First-principles data

| crystal | space group | case | functional | remark | result | experiment |
|---|---|---|---|---|---|---|
| Sc$_2$NbVMg$_4$Sb$_4$ | C222 | - | DFT (PBEsol) | - | magnetic moment 0.28 μB per atom | - |
| magnetite (ferrosoferric oxide) | - | under uniaxial strain of -2% in the [001] direction | DFT (PBEsol) | - | density of states within about 0.4 eV of the Fermi level 0.500 states/eV per atom; spin polarisation near the Fermi level -63.75 %; largest spin moment on one atom 3.471 μB; energy relative to the unstrained cell 1.691 meV/atom; uniaxial stress, positive in tension -2.595 GPa | unstrained Fe3O4 (Fd-3m): ordered moment 4 μB (powder, for Fe, 298 K, A (tetrahedral) site, room temperature uncertain) |
| CrN | I4/mmm | +2.4% biaxial strain in the (001) plane | DFT (PBE) | - | volume 9.2 Å³ per atom | unstrained CrN (Fm-3m): volume 8.92 Å³/atom (diffraction) |
| magnesium gallium oxide (MgGa$_2$O$_4$) | R3m | - | MACE-MPA-0 (machine-learned potential) | - | bulk modulus 159 GPa | MgGa2O4 (spinel, Fd-3m): bulk modulus 192 GPa (single crystal, 298 K, derived from measured elastic stiffnesses) |
| CaBAs | C2/m | - | DFT (PBEsol) | - | volume 20.5 Å³ per atom | - |
| Cs$_2$TaNbO$_6$ | Fm$\bar{3}$m | under 2.5 GPa pressure | DFT-LDA | - | lattice constant a 8.109 Å; density 7.917 g/cm³; mean distance to the nearest neighbour 2.195 Å; mean distance from the Cs site to its 12 nearest neighbours 2.867 Å | - |
| Nb3WS8 | Imm2 | - | GFN1-xTB (tight binding) | doubtful: this method may have relaxed the cell to another structure than the given one | lowest optical phonon at the zone centre (negative if imaginary) -80.94 cm⁻¹ | - |
| hafnium monocarbide (HfC) | P6$_3$mc | under biaxial strain of -1.5% in the (0001) plane | GW (G₀W₀@PBE) | - | calculated band gap 1.01 eV | - |
| open-framework elemental silicon (Si24) | Cmcm | - | DFT (PBEsol) | - | volume 21.6 Å³ per atom | Si (Fd-3m): volume 20.02 Å³/atom (298 K, diffraction) |
| sodium stannite (Na$_2$SnO$_2$) | P2$_1$2$_1$2$_1$ | - | SevenNet-l3i5+D3(BJ) (machine-learned potential) | - | volume 16.2 Å³ per atom | - |
| zinc-blende AlP | F-43m | - | GW (G₀W₀@PBE) | - | calculated band gap 2.39 eV | band gap 2.42 eV (cubic) |
| ZrNb$_2$H$_4$ | I4$_1$/a | - | MACE-MPA-0 (machine-learned potential) | - | lowest optical phonon at the zone centre (negative if imaginary) 118.8 cm⁻¹ | - |
| NaLaHf$_2$O$_6$ | Amm2 | - | DFT (PBE) | - | density 7.330 g/cm³; mean distance to the nearest neighbour 2.141 Å; lattice constant a 8.278 Å; lattice constant b 5.768 Å; lattice constant c 5.835 Å; mean distance from the O site to its 2 nearest neighbours 2.072 Å | - |
| Zn$_2$PbSb | Pm | - | revPBE | - | calculated band gap 0.00 eV | - |
| gadolinium copper oxide (Gd$_2$CuO$_4$) | I4/mmm | - | WC | - | magnetic moment 2.00 μB per atom | - |
| A15 Mo3Al | Pm-3n | - | DFT (PBE) | - | lowest optical phonon at the zone centre (negative if imaginary) 156.9 cm⁻¹ | - |
| ScGa2Al3N6 | Cm | - | DFT (PBE) | - | formation energy -1.06 eV per atom | - |
| Ge$_2$SiN$_4$ | Cc | under uniaxial strain of -2% in the [010] direction | PET-MAD-S 1.6+D3(BJ) (machine-learned potential) | - | volume 10.5 Å³ per atom | - |
| RhCo | R$\bar{3}$m | - | TPSS | - | calculated band gap 0.00 eV | - |
| K2WAgI6 | Fm-3m | on the lattice of K2WAgBr6 | DFT (PBEsol) | - | density of states within about 0.2 eV of the Fermi level 0.722 states/eV per atom | - |
| CaMgAsCl | Pmm2 | - | MS2 | - | formation energy -1.33 eV per atom | - |
| Ru$_7$Rh$_3$ | P$\bar{6}$m2 | sheared by +4.5% between the [1$\bar{1}$00] and [0001] axes | DFT (PBEsol) | - | mean distance to the nearest neighbour 2.587 Å; shortest distance from Ru to its first shell of neighbours 2.571 Å; longest distance from Ru to its first shell of neighbours 2.703 Å | - |
| Hf$_4$ZrN$_5$ | R$\bar{3}$m | -1.5% (0001) biaxial strain, out-of-plane dimension fixed | DFT (PBEsol) | - | mean distance to the nearest neighbour 2.219 Å; shortest distance from N to its first shell of neighbours 2.198 Å; longest distance from N to its first shell of neighbours 2.268 Å | - |
| Pd$_6$Ge$_2$Si | P$\bar{6}$ | -3.6% (0001) biaxial strain, out-of-plane dimension fixed | DFT (r2SCAN) | - | calculated band gap 0.00 eV | - |